* Mg3ZnO4 (space group P-6m2): LDA volume 10.8 Å³ per atom
* rock-salt ScSb (space group Fm-3m), +1% uniaxial strain along [001]: LDA volume 24.0 Å³ per atom; vs observed: unstrained ScSb (Fm-3m): volume 25.05 Å³/atom (diffraction)
* In2SbP (space group P4mm): LDA (remark: doubtful) density of states within about 0.2 eV of the Fermi level 0.197 states/eV per atom
* AuO2 (space group P42/mnm): PBEsol density of states within about 0.2 eV of the Fermi level 0.325 states/eV per atom
* ReCrO4 (space group Immm): PBE magnetic moment 0.01 μB per atom
* TaO2F (space group P4/mmm), under uniaxial strain of +1.5% in the [110] direction: GW (G₀W₀@PBE) calculated smallest direct gap 3.813 eV; vs observed: unstrained TaO2F (Pm-3m): optical gap 4.1 eV (powder, diffuse reflectance)
* Cd3ZnBr8, freestanding sheet: LDA hole mass (harmonic mean over directions) 0.804 m_e
* alpha-ThSi2: r²SCAN formation energy -0.62 eV per atom; vs observed: formation enthalpy -42 kcal/mol (Cc (tetragonal, α), 298 K)
* PtTa4C4Sn (space group P3m1): PBEsol volume 15.6 Å³ per atom
* Li5AgO2S (space group P4/mmm): optB88-vdW formation energy -1.60 eV per atom
* TaNb3C4 (space group Pmm2), +1.2% biaxial strain in the (100) plane: PET-MAD-S 1.6 (machine-learned potential) energy relative to the unstrained cell 5.699 meV/atom, mean in-plane stress, positive in tension 6.463 GPa
* Mn3PtTe4 (space group C2/m), ferromagnetically ordered: PBEsol density of states within about 0.4 eV of the Fermi level 0.768 states/eV per atom, spin polarisation near the Fermi level -26.80 %, largest spin moment on one atom 3.492 μB
* orthorhombic LaCrO3: r²SCAN (remark: not the ground state) magnetic moment 0.60 μB per atom
* SiSn (space group Imm2): PBEsol volume 26.7 Å³ per atom
* Ge3SiO8 (space group P2), (001) in-plane biaxial strain of +0.5%: PBE0@PBE calculated smallest direct gap 5.184 eV
* CaO, at p = 4 GPa: GLLB-SC calculated smallest direct gap 7.582 eV; vs observed: CaO (Fm-3m) at ambient pressure: smallest direct gap 7.08 eV (assigned to Γ though others put the least direct gap at X, at an unstated temperature)